Zr3Si3N8 (space group Imm2); MACE-MPA-0 (machine-learned potential); bulk modulus 139 GPa
ScInAl<sub>2</sub>N<sub>4</sub> (space group I-4), +2.4% uniaxial strain along [001], other dimensions held; r2SCAN meta-GGA; energy relative to the unstrained cell 4.646 meV/atom; uniaxial stress, positive in tension 4.983 GPa
Hg<sub>2</sub>AsF (space group R3m), at 2 GPa; DFT (PBE); volume 24.6 Å³ per atom
Sb<sub>2</sub>AlAs<sub>3</sub> (space group P3m1); DFT-LDA (remark: without LO-TO splitting); highest zone-center phonon 379 cm⁻¹
NaBaZrBiO<sub>6</sub> (space group P4/nmm), -1% uniaxial strain along [110]; r2SCAN meta-GGA (remark: doubtful); hole mass (harmonic mean over directions) 1.433 m_e
Ru2PtNi (space group P4mm), -1.2% biaxial strain in the (001) plane; DFT (PBE); volume 13.4 Å³ per atom
cubic fluorite tin dioxide; RPBE; calculated band gap 0.00 eV; vs observed: SnO2 (phase not stated): band gap 3.5 eV (before swift heavy ion irradiation)
cubic lanthanum aluminate, +3% uniaxial strain along [110]; PBE+D3; calculated band gap 3.15 eV; vs observed: unstrained LaAlO3 (R-3c): band gap 5.6 eV (single crystal, optical measurement)
MoSeTe (space group P6<sub>3</sub>mc), +0.5% biaxial strain in the (0001) plane; PBE+D3(BJ); calculated smallest direct gap 1.254 eV
Sn<sub>2</sub>GeSi<sub>3</sub>N<sub>8</sub> (space group Pm), -3.6% uniaxial strain along [001]; PBE+D3; hole mass (harmonic mean over directions) 1.551 m_e
BiSbN<sub>2</sub>F<sub>2</sub>, nanosheet, on the lattice of BiAsN2F2; DFT (PBEsol); electron affinity 4.54 eV
TaMo (space group Cmmm); DFT (PBE); volume 16.9 Å³ per atom